Calculated properties

According to PET-OMAD-S (machine-learned potential), GaSb (gallium(III) antimonide) (at 4 GPa) has a Voigt–Reuss–Hill shear modulus of 25.92 GPa, an aggregate Young's modulus Y (VRH) of 68.87 GPa, an elastic constant C11 of 88.46 GPa, an elastic constant C12 of 56.25 GPa, an elastic constant C44 of 35.65 GPa and a ν (Hill average) of 0.329. Measurements on GaSb (F-43m) at ambient pressure find a C12 of 40.4 GPa (single crystal, 298 K, adiabatic) and a C44 of 43.2 GPa (300 K). Measurements on GaSb (cubic, F-43m) at ambient pressure find a Young's modulus of 76 GPa (298 K) and a C11 of 88.4 GPa (single crystal). Measurements on GaSb (sphalerite, F-43m) at ambient pressure find a Poisson's ratio of 0.3. Measurements on GaSb (zincblende, F-43m) at ambient pressure find a shear modulus of 35.4 GPa (isotropic polycrystal average).
At the DFT (r2SCAN) level, hexagonal lanthanum(III) oxide shows a Voigt–Reuss–Hill shear modulus of 42.02 GPa, an aggregate Young's modulus Y (VRH) of 113.1 GPa, an elastic constant C11 of 212.1 GPa, an elastic constant C12 of 128.4 GPa and an elastic constant C13 of 85.20 GPa.